DFT results

DFT (PBEsol) gives Hf2PdCu2 (space group P4/mbm) a density of states within about 0.2 eV of the Fermi level of 0.771 states/eV per atom. r2SCAN meta-GGA gives a substitutional cobalt impurity at the vanadium site in thortveitite-type Zn2V2O7 (25% Co) a calculated widest gap near the Fermi level of 1.082 eV and a calculated gap between filled and empty levels of 1.082 eV. MGGAC gives the neutral ruthenium vacancy in YRu2GeP (space group I4mm) (25-atom cell) a density of states within about 0.4 eV of the Fermi level of 0.413 states/eV per atom. r2SCAN meta-GGA gives In5Sn2Bi4 (space group P2/m) a density of states within about 0.4 eV of the Fermi level of 0.467 states/eV per atom. HSE06 hybrid DFT gives the (11-20) surface of HfNbCSn (space group P-3m1) (4.9 Å film) a work function of 3.49 eV. DFT (PBEsol) predicts that the C14 Laves phase Mg2Eu (10-10) surface (5.4 Å film) (remark: doubtful) has a density of states within about 0.2 eV of the Fermi level of 1.260 states/eV per atom. HSE06 hybrid DFT predicts that Bi substituting for Mn in L12 MnPt3 (space group Pm-3m) (1 in 8) has a spin polarisation near the Fermi level of 9.68 %, a net spin moment of the cell of 37.45 μB and a largest spin moment on one atom of 4.366 μB. HSE12 predicts that the SrIr2Si2 (100) surface (space group I4/mmm) (16.4 Å film) has a work function of 4.19 eV. r2SCAN meta-GGA gives Pt substituting for Ni (next to 12 Ni) in Ni7Zn (space group Fm-3m) (1 in 28) a density of states within about 0.4 eV of the Fermi level of 0.971 states/eV per atom, a spin polarisation near the Fermi level of -63.97 % and a largest spin moment on one atom of 0.758 μB. vdW-DF3-opt2 gives the LaYCu2O4 (11-20) surface (space group P-3m1) (9.2 Å film) an ionization energy of 3.86 eV. HSE06 hybrid DFT predicts that the Nb4V2C3 (10-10) surface (space group P31m) (4.6 Å film) (remark: doubtful: it includes the strain energy of another functional's geometry) has a surface energy of 3.26 J/m2. HSE06 hybrid DFT predicts that In4AlP4Sb (space group Imm2) has a calculated widest gap near the Fermi level of 0.968 eV and a calculated gap between filled and empty levels of 0.968 eV. r2SCAN meta-GGA predicts that LaPt4 (space group I4/mmm) has a volume of 19.2 Å³/atom. Measurements on Ca2Mn3O8 (C2/m) find a = 11.008, b = 5.84, c = 4.937 Å (4 K, neutron powder diffraction, on the paper's own axes). HSE06 hybrid DFT predicts that Ca2Mn3O8 (space group C2/m) (remark: not the ground state) has a density of 4.169 g/cm³, a mean distance to the nearest neighbour of 1.931 Å, a lattice constant a of 11.02 Å, a lattice constant b of 5.812 Å, a lattice constant c of 4.925 Å and a β of the conventional cell of 109.6 °. DFT (PBEsol) gives N substituting for O (site 3 of 3) in BaRu2O8 (space group P-1) (1 in 24) (remark: doubtful: it relaxed to a cell whose proportions differ from the given one's by over 8%) a density of states within about 0.4 eV of the Fermi level of 0.547 states/eV per atom, a spin polarisation near the Fermi level of 38.31 %, a net spin moment of the cell of 4.96 μB and a largest spin moment on one atom of 0.416 μB. r2SCAN meta-GGA gives TaRu (space group Cmmm) a formation energy of -0.38 eV/atom. r2SCAN meta-GGA gives TlAsSe3 (space group P21) a lattice constant a of 4.909 Å, a lattice constant b of 8.296 Å and a lattice constant c of 7.626 Å. HSE06@PBE predicts that a film, in (001) orientation, of PbCl2 (about 9 Å thick) has an ionization energy of 7.46 eV. WC gives La3Pt2Cu4 (space group C2/m) a density of states within about 0.2 eV of the Fermi level of 0.652 states/eV per atom. r2SCAN meta-GGA gives a neutral strontium interstitial in SrRh4Si3 (space group P4/mmm) (32-atom cell) a largest shift of a host atom of 0.237 Å. HSE06 hybrid DFT predicts that a neutral mercury antisite on the cadmium site (site 2 of 5) in Cd5HgS3Se3 (space group Cm) (36-atom cell, from the pure elements) has a formation energy of 1.05 eV. HSE06 hybrid DFT gives the FeCoGa (100) surface (space group I4mm) (4.3 Å film) (remark: doubtful: it includes the strain energy of another functional's geometry) a surface energy of 1.71 J/m2. DFT (PBEsol) predicts that the CrPd3Au (001) surface (space group C2/c) (9.0 Å film) (remark: not the ground state) has a net magnetic moment of 0.73 μB/atom. HISS gives a substitutional vanadium impurity at the iron site in LiLa2FeO6 (space group R-3) (1 in 4) (remark: not the ground state) a calculated widest gap near the Fermi level of 2.861 eV, a calculated gap between filled and empty levels of 2.861 eV, a net spin moment of the cell of 9 μB and a largest spin moment on one atom of 2.852 μB. DFT-LDA predicts that CaIrCoSi2 (space group I-4m2) has a calculated band gap of 0.00 eV. PET-OMat-S (machine-learned potential) gives CoPtNi2SiGe (space group Imm2) a shear modulus (Hill average) of 53.94 GPa, a Young's modulus (Hill average) of 147.6 GPa, a highest zone-centre vibration of the computed cell of 457.9 cm⁻¹, an energy of mixing from CoPtNi2Ge2 and CoPtNi2Si2 in the P4mm structure of 8.612 meV/atom, a Poisson's ratio (Hill average) of 0.368 and a longitudinal speed of sound in a polycrystal of 5.002 km/s. r2SCAN meta-GGA gives the (001) surface of Sn3TeSe3 (space group P21/m) (11.6 Å film) a surface energy of 0.18 J/m2. rVV10 predicts that a two-dimensional crystal of Sc2S2BrI (space group Pmm2) (2 layers) has a cleavage energy of 0.29 J/m2. HSE12s gives the Ag2Cu2In (10-11) surface (space group R-3m) (10.0 Å film) a calculated band gap of 0.00 eV. HSE06 hybrid DFT gives a substitutional phosphorus impurity at the oxygen site (site 1 of 2) in Ti2O3 (space group Immm) (1 in 27) (remark: doubtful: the cells may differ in a second way, such as a distortion that only some of them made, so their differences needn't come from the stated change) a density of states within about 0.4 eV of the Fermi level of 0.237 states/eV per atom. HSE06 hybrid DFT gives Lu5ScIrO12 (space group P1) a transverse speed of sound in a polycrystal of 2.877 km/s and an elastic Debye temperature of 411.3 K. r2SCAN+D3(BJ) predicts that WMoSSe3 (space group Pmc21) has a mean electron effective mass of 0.71 m_e.